First-principles data

When the (11-20) trigonal MgGeN2 surface (space group P3m1, No. 156) (6.4 Å thick film) is calculated with PBEsol+D3, the calculated bandgap energy is 1.04 eV. Experiment gives MgGeN2 (Pna21) a band gap of 4.28 eV (film, optical transmittance).

When the (11-20) rhombohedral perovskite BiAlO3 surface (5.4 Å thick film) is calculated with HSE06@PBE, the calculated bandgap energy is 3.70 eV.

We ran HSEsol on the (100) o-HfO2 surface (space group Pca21, No. 29) (10.4 Å thick film) (remark: doubtful: the cells may differ in a second way, such as a distortion that only some of them made, so their differences needn't come from the stated change) and found that its calculated bandgap energy is 5.67 eV. In the lab, bulk HfO2 (amorphous) shows a band gap of 5.7 eV (electron energy loss spectroscopy).

We ran HSEsol on trigonal YScO3 (space group P3m1, No. 156) and found that its calculated bandgap energy is 5.22 eV. Experiment gives YScO3 (amorphous) a band gap of 6.0 eV (film).

We ran DFT (LDA) on tetragonal CdInGaSe4 (space group I-4, No. 82) and found that its calculated bandgap energy is 0.98 eV.

When a sheet of Ge2SSe (space group P21/m) (1 layer) is calculated with DFT (PBEsol), the calculated bandgap energy is 1.23 eV. In the lab, bulk Ge2SSe (alloy, Pnma) shows a band gap of 1.38 eV (polarised absorption and photoreflectance).

We ran DFT (PBE) on the (100) surface of Ga2AlP3 (space group I-4m2) (5.8 Å film) and found that its calculated bandgap energy is 0.43 eV.

When B2AlAsSb2 (space group P3m1) is calculated with HSE06+D3(BJ), the calculated bandgap energy is 1.22 eV.